Computed values

Crystal & Symmetry & Case & measured & Theory & Calculated band gap [eV] \\
\hline
antifluorite Cl6K2Pt & - & (1 1 1) surface plane, 11.5 Å thick film & - & HSE06@PBE & 3.4 \\
Bi4GaInSb2Te12 & Pm, monoclinic & - & - & LDA & 0.0 \\
WMoS4 & - & sheet & - & PW91 & 1.7 \\
SSb2SeTe & R3m, rhombohedral & - & - & HSE06 & 0.7 \\
polar orthorhombic HfO2 & Pca2_1, orthorhombic & (0 1 0) surface plane, 5.1 Å thick film & bulk HfO2 (phase not stated): band gap = 5.55 eV & HSE06@PBE & 5.2 \\
GeSnTe2 & Cm, monoclinic & - & - & HSE06 & 0.5 \\
corundum O3V2 & - & - & O3V2 (phase not stated): band gap = 0.6 eV (approximate, insulating phase below about 150 K) & HSE06 & 0.0 \\
Si2TiZr & - & film with its surfaces parallel to the (100) planes, slab thickness of about 8 Å, indexed in the ordered cell, Ti atoms nearest the surface replaced with Hf & - & r2SCAN & 0.0 \\
AlInP2 & Cm, monoclinic & (0 1 0) surface plane, 10.0 Å thick film & Al0.5In0.5P (alloy, F-43m): smallest direct gap = 2.69 eV (film, 5 K) & HSE06@PBE & 2.3 \\
Co2NiRhAg4Cu8 & P4mm & - & - & PBEsol & 0.0 \\
hexagonal Si2Ta & - & (0001) surface plane, 13.1 Å thick film & bulk Si2Ta (P6222): band gap = 0 eV (a metal, no gap) & PBE & 0.0 \\
Br6Mg2Sn & C2/m, monoclinic & nanosheet, layer number N = 1 & - & HSE06@PBE & 3.7 \\